Calculated properties

crystal  space group  case  theory  remark  result  experiment
trigonal Al5As4InP2  P3m1  +1% uniaxial deformation along [1-100]  HSE06  -  computed band gap 1.42 eV  -
tetragonal carbon bisulfide (CS2)  P4_2/mnm  under 6 GPa  rVV10  -  softest optical mode frequency at q = 0 (negative if unstable) 96.75 cm-1  -
monoclinic H4O2SSeSi2  Pc  -  LDA  -  computed minimum direct band gap 3.060 eV  -
wurtz-stannite CZSiS  -  +4.5% uniaxial deformation along [010], cell otherwise fixed  LDA  -  computed minimum direct band gap 1.449 eV  unstrained Cu2ZnSiS4 (wurtz-stannite, Pmn21): smallest direct gap = 3.48 eV (single crystal, E parallel to c, extrapolated to 0 K, piezoreflectance)
vacancy-ordered double perovskite rubidium hexachlorotellurate(IV)  Fm-3m  -  PBEsol  -  ε_s 9.6  -
trigonal AlGa2N3  P3m1  +2% equibiaxial strain in (0001), other strain components zero  rVV10  -  computed band gap 2.18 eV  AlGa2N3 (alloy, P63mc): band gap = 4.09 eV (film, photoluminescence peak)
Hf5Mn4Co  P4/mmm  on the lattice of Hf5Ru4Co  HSE12s  -  magnetic moment per atom 0.83 μ_B/atom  -
rhombohedral BiCd2O6Sb  R-3  -  MACE-MPA-0 (machine-learned potential)  without LO-TO splitting  highest optical phonon frequency at Γ 646 cm-1  -
hexagonal zinc carbodiimide (ZnCN2)  P6_3/mmc  -  TASK  doubtful  orientationally averaged effective hole mass (harmonic average) 1.037 m_0  -
orthorhombic AsBiGaLa  C222_1  -  HSE06  doubtful: the k-mesh, or the interpolation on it, may be too coarse  N(E) within ~0.2 eV of E_F 0.018 states/eV per atom  -
cubic Co2FePb  Fm-3m  -  WC  -  N(E) within ~0.2 eV of E_F 1.297 states/eV per atom; average Fermi velocity 1.790 10⁵ m/s; spin polarisation near the Fermi level -71.35 %; highest spin moment of any atom 3.001 μB  -
orthorhombic Al3NbO7  Pnma  -  r²SCAN  doubtful: the cell is unstable against strain in DFT  G_VRH 23.07 GPa; aggregate Young's modulus Y (VRH) 61.18 GPa; VRH Poisson's ratio 0.326; longitudinal sound velocity v_l (polycrystalline) 5.129 km/s; polycrystalline shear wave velocity 2.606 km/s; Debye temperature Θ_D from the average sound velocity 372.7 K  -